Simulation summary

According to r2SCAN+U+rVV10, CrKRb2I6 (R-3) has a mean atomic volume of 41.7 Å³/atom.

According to DFT-r2SCAN, Ta2Au (Fmmm) has a mean atomic volume of 17.6 Å³/atom.

At the DFT-r2SCAN level, AlGa6Mg3 (Immm) shows a mean atomic volume of 18.5 Å³/atom.

According to r2SCAN+rVV10, LiCsSiP2 (C2/m) has a mean atomic volume of 24.2 Å³/atom.

According to DFT-r2SCAN, Ga4In9Mg11 (Cmmm) has a mean atomic volume of 21.7 Å³/atom.

At the DFT-r2SCAN level, Al3NiHf2 (P63/mmc) shows a mean atomic volume of 16.1 Å³/atom.

At the r2SCAN+rVV10 level, PSe (P21/c) shows a mean atomic volume of 26.4 Å³/atom.

According to DFT-r2SCAN, GaRuCa2N (P4/mmm) has a mean atomic volume of 18.6 Å³/atom.

At the DFT-r2SCAN level, In2PtPd8 (C2/m) shows a mean atomic volume of 15.8 Å³/atom.

At the r2SCAN+U level, MoNa2CsF6 (P21/c) shows a mean atomic volume of 17.0 Å³/atom.

At the r2SCAN+rVV10 level, BaPtBr4 (I-4m2) shows a mean atomic volume of 35.9 Å³/atom.

At the DFT-r2SCAN level, AgGaAl2 (P4/mmm) shows a mean atomic volume of 16.6 Å³/atom.

At the DFT-r2SCAN level, NpCs3F6 (C2/m) shows a mean atomic volume of 25.4 Å³/atom.

At the r2SCAN+rVV10 level, ZrPm2Cs2S6 (C2/m) shows a mean atomic volume of 30.9 Å³/atom.

According to r2SCAN+rVV10, Ca2Rb3Br6F (I4/mmm) has a mean atomic volume of 34.5 Å³/atom.

According to r2SCAN+U, CaMnF6 (R-3) has a mean atomic volume of 13.9 Å³/atom.

At the DFT-r2SCAN level, NbLi2O3 (Immm) shows a mean atomic volume of 9.1 Å³/atom.

According to DFT-r2SCAN, Fe3Ni6Rh (P21/m) has a mean atomic volume of 11.3 Å³/atom.

At the r2SCAN+U level, CoBiRbF6 (P3) shows a mean atomic volume of 17.1 Å³/atom.

At the DFT-r2SCAN level, Pd6GeBi2 (Immm) shows a mean atomic volume of 19.2 Å³/atom.

At the DFT-r2SCAN level, BaZnGa (P-1) shows a mean atomic volume of 28.8 Å³/atom.

In experiments on C11H8N2 (Fdd2), the volume is 10.32 Å³/atom (153 K, diffraction). At the r2SCAN+rVV10 level, C11H8N2 (Fdd2) shows a mean atomic volume of 9.8 Å³/atom.

At the DFT-r2SCAN level, Fe5V3 (Im-3m) shows a mean atomic volume of 12.2 Å³/atom.

According to r2SCAN+rVV10, ordered KHg0.5Cd0.5Br3 (R3) has a mean atomic volume of 31.6 Å³/atom.